DFT results

1. sperrylite (PtAs2): HSEsol C33 372 GPa, C44 88.8 GPa, C66 88.8 GPa
2. Heusler Co2MnSi: MACE-MPA-0 (a learned potential that was trained on PBE), at its own relaxed structure and not DFT's E_form -0.43 eV/atom [experimental value: formation enthalpy = -169 kJ/mol (at 298 K, by direct synthesis calorimetry)]
3. rutile ZnF2: OFR2 (remark: without LO-TO splitting) top zone-centre optical mode 514 cm-1 [experimental value: highest zone-centre phonon = 522 cm⁻¹ (rutile, single crystal, B2g mode)]
4. hcp Co: optB88-vdW cell volume per atom 10.8 A^3/atom [experimental value: volume = 11.08 Å³/atom (diffraction)]